Calculations on antifluorite K2Se (Fm-3m) (temperature: 600, doping: 21) with a constant relaxation time in r²SCAN with spin-orbit coupling yield a p-type Seebeck coefficient S (CRTA, p = 10²¹ cm⁻³, T = 600 K) of 270 uV/K. With PBEsol, with HSE06's band energies, we obtain for LaHSe (P63/mmc) a momentum relaxation time τm for holes of 20 fs, a hole mobility along the highest-mobility axis (full matrix elements) of 86 cm²/(V s), a valence-band DOS mass m*_DOS based on HSE06 band energies of 1.41 m_0, a c-axis hole mobility (tetragonal, trigonal or hexagonal crystal) of 4 cm²/(V s), a magnitude of the thermoelectric power α for hole doping of 10¹⁸ cm⁻³ within that model of 480 uV/K and a weighted hole mobility μ(m*_DOS/me)^(3/2) of 98 cm²/(V s). Calculations on AuBrCl2 (C2221) with rev-vdW-DF2 yield a volume per atom of 27.7 Å³ per atom. As measured, SbBr3 (P212121) has a volume of 34.39 Å³/atom (diffraction). Calculations on SbBr3 (R-3) with HSE06+D3 yield a volume per atom of 34.5 Å³ per atom.